Simulation summary

When LiNbO3-type ZnGeO3 [R3c] is calculated with DFT (PBEsol), the K0 is 216 GPa.
We ran HSE12s on the (100) face of α-TiPd (6.8 Å thick film) (remark: doubtful: it includes the strain energy of another functional's geometry) and found that its surface energy is 1.89 J/m2.
When a 2D sheet of Cu2SnBr6 [R-3, #148] (3 monolayers) is calculated with HSE06+D3, the E_vac − E_CBM is 5.09 eV.
When Pd2Sn [P-62m] is calculated with PET-OMAD-S (machine-learned potential), the isotropic shear modulus μ (Hill approximation) is 48.70 GPa, the E_VRH is 131.7 GPa, the elastic stiffness constant C11 is 235.4 GPa, the elastic stiffness constant C12 is 138.8 GPa, the elastic stiffness constant C13 is 118.9 GPa and the elastic stiffness constant C33 is 156.9 GPa.
When TaAg4 [I4/m, #87] is calculated with r2SCAN+SOC, the electronic density of states near the Fermi level (within about 0.4 eV) is 0.669 states/eV per atom.
When CdZnSe2 [Pmn21] is calculated with DFT (PBEsol), the elastic Debye temperature θD is 220.3 K.
We ran AM05 on the (0001) face of Ru2Co5 [R-3m, #166] (14.2 Å thick film) (remark: doubtful: it includes the strain energy of another functional's geometry) and found that its surface energy is 2.97 J/m2.
We ran r2SCAN-L on corundum-type V2O3 [R-3c] and found that its magnetization M is 0.80 Bohr magnetons per atom.
We ran HISS on the (110) face of WNi2 [Immm, #71] (4.2 Å thick film) and found that its E_vac − EF is 4.94 eV.
We ran rVV10 on TiSnS3Se [Pm, #6] and found that its calculated Eg (direct) is 0.545 eV.
We ran DFT (PBEsol) on the (010) face of CuGeNO [Pmc2_1, #26] (6.7 Å thick film) and found that its E_vac − E_VBM is 5.67 eV.
When the (11-20) face of MoPd3 [R-3m, #166] (8.2 Å thick film) is calculated with DFT (PBEsol), the surface energy is 2.19 J/m2.
When the (001) surface of MoNi2 [Cmcm] (8.3 Å film) is calculated with DFT (PBEsol), the surface energy is 2.57 J/m2.
We ran PBEsol+DMFT on FeF2 [Pbcn, #60] (remark: not the ground state) and found that its calculated band-gap energy is 4.53 eV.
When Pb_Ga in TaV2Ga [P4/mmm, #123] (1 of 8 replaced) is calculated with PET-MAD-S 1.6 (machine-learned potential), the substitution energy E_sub is 1.73 eV.
When HfTiSi2O8 [Imm2, #44] is calculated with hybrid DFT (HSE06), the density is 5.949 g/cm^3, the average nearest-neighbor distance is 1.793 angstrom, the cell length a is 6.189 angstrom, the b is 6.353 angstrom, the unit cell dimension c is 5.829 angstrom and the average bond length from Si to its 6 closest atoms is 1.823 angstrom.
We ran hybrid DFT (HSE06) on Ge_Bi in In3Bi3Se8 [R-3m, #166] (1 of 6 replaced) and found that its electronic density of states near the Fermi level (within about 0.4 eV) is 0.184 states/eV per atom.
When neutral Zn_Cd (site 1 of 3) in Cd3Zn2S4Te [Imm2, #44] (30-atom supercell) is calculated with hybrid DFT (HSE06), the calculated max. energy gap near EF is 1.341 eV and the calculated energy separation between the highest filled and lowest empty states is 1.341 eV.
We ran DFT (r2SCAN) on Y_Sr in Sr2ScPd7P3 [I-4m2, #119] (1 of 4 replaced) and found that its cell length a is 4.137 angstrom, its unit cell dimension c is 26.79 angstrom, its average bond length at the dopant site (15 nearest neighbors) is 3.167 angstrom and its atomic volume change ΔΩ/Ω0 is -1.313 %.
When the (110) surface of VMnFeGa [F-43m] (6.0 Å film) is calculated with r2SCAN+rVV10 (remark: doubtful: it includes the strain energy of another functional's geometry), the surface energy is 1.98 J/m2.
We ran DFT (r2SCAN) on the (10-11) face of Mg6Pt2Ag [P-3m1, #164] (7.2 Å thick film) and found that its average nearest-neighbor distance is 2.645 angstrom, its separation of the film's two opposite outermost atomic planes is 7.035 angstrom and its min. internuclear distance is 2.555 angstrom.
When MnFePtNi3 [P4mm, #99] is calculated with DFT (r2SCAN), the electronic density of states near the Fermi level (within about 0.2 eV) is 0.842 states/eV per atom, the spin polarisation of the electronic states near the Fermi level is -59.17 % and the maximum local spin moment is 3.653 μ_B.
When Hf_Nb in A15 Nb3Pt [Pm-3n, #223] (1 of 24 replaced) is calculated with DFT (r2SCAN), the cell length a is 5.180 angstrom, the average bond length at the dopant site (14 nearest neighbors) is 3.026 angstrom and the atomic volume change ΔΩ/Ω0 is 0.519 %.
When Ti_Mo in MgMo2Si2 [P4/mbm, #127] (1 of 12 replaced) is calculated with DFT (LDA) (remark: doubtful: it includes the strain energy of another functional's geometry), the substitution energy E_sub is -0.61 eV.
We ran rMS-RPBEl on SrPdAuSn2 [P4/nmm] (remark: doubtful: it includes the strain energy of another functional's geometry) and found that its E_f is -0.70 eV per atom.
When Au substituting for Pt in K3PtH5 [P4/mbm] (1 in 4) is calculated with DFT (r2SCAN), the substitution energy E_sub is 2.54 eV.
When Pr2O2Te [I4/mmm, #139] is calculated with DFT (r2SCAN), the cell volume per atom is 21.1 Å³ per atom. Measurements on it find a volume of 21.16 Å³/atom (diffraction).
We ran hybrid DFT (HSE06) on GdCu2In [Fm-3m, #225] and found that its electronic density of states near the Fermi level (within about 0.2 eV) is 0.258 states/eV per atom, its spin polarisation of the electronic states near the Fermi level is -14.32 % and its maximum local spin moment is 7.084 μ_B.
We ran DFT (PBEsol) on the (100) face of YbCuAs2 [P4/nmm, #129] (9.7 Å thick film) and found that its E_vac − EF is 4.34 eV.
We ran GW (G0W0@r2SCAN) on AgAlS2 [R-3m, #166] and found that its calculated max. energy gap near EF is 2.722 eV and its calculated energy separation between the highest filled and lowest empty states is 2.722 eV. Experimentally, AgAlS2 (I-42d) has a band gap of 3.13 eV (single crystal, room-temperature gap).
When a film with its surfaces parallel to the (10-10) planes of CuSe2 (~10 Å thick) is calculated with hybrid DFT (HSE06), the electronic density of states near the Fermi level (within about 0.2 eV) is 0.440 states/eV per atom.
When PdPtGe [P4/nmm, #129] is calculated with DFT (r2SCAN), the electronic density of states near the Fermi level (within about 0.4 eV) is 0.182 states/eV per atom.